First-principles data

CuPS3 (P4_2/mnm), phosphorus-site antimony, on 1 of 8 sublattice sites by HSE12 -> calculated largest energy gap near the Fermi level 2.241 eV, calculated gap between the highest occupied and lowest unoccupied levels 2.241 eV; vs measured: undoped CuPS3 (P42/mnm): band gap 2.2 eV (298 K, UV-vis diffuse reflectance)
FeB2 (iron diboride) (P6_3/mmc) by rev-vdW-DF2 -> calculated band gap 0.00 eV
Mg3PdCu (Cmcm), neutral magnesium vacancy (site 3 of 3), 30-site supercell by r2SCAN -> electronic DOS in a window of about ±0.4 eV centered on the Fermi energy 0.336 states/eV per atom
GdRu2B2 (Fddd), (010) surface plane, d_slab = 8.9 Å by PBEsol -> net spin moment 1.40 Bohr magnetons per atom
Cd2HfTiO6 (R3) by HSE06 -> ρ 7.275 g/cm³, avg. NN distance r_NN 2.015 angstrom, unit-cell parameter a 5.375 angstrom, lattice parameter c 14.97 angstrom, mean nearest-neighbour (NN) distance of hafnium for a coordination number of 6 2.078 angstrom, mean nearest-neighbour (NN) distance of titanium for a coordination number of 6 1.983 angstrom
Ru2Ni3Al2Si3 (Amm2) by MACE-MPA-0 (machine-learned potential) -> volume 12.0 Å^3/atom
NbBr2I2 (Immm), iodine-site sulfur (site 1 of 2), on 1 of 16 sublattice sites by HISS -> calculated largest energy gap near the Fermi level 1.790 eV, calculated gap between the highest occupied and lowest unoccupied levels 1.790 eV, total spin moment per cell 1 μB, largest atomic spin magnetic moment 0.358 μB
SrMnNiGe2 (I-4m2), (100) surface plane, d_slab = 4.1 Å by PBEsol -> surface energy σ 1.22 J/m²